SrSi2-type BaSi2
functional: DFT (LDA)
formation energy from the elements: -0.4 eV/atom
experiment: BaSi2 (Pnma): formation enthalpy -140 kJ/mol (powder, Knudsen effusion vapour pressures)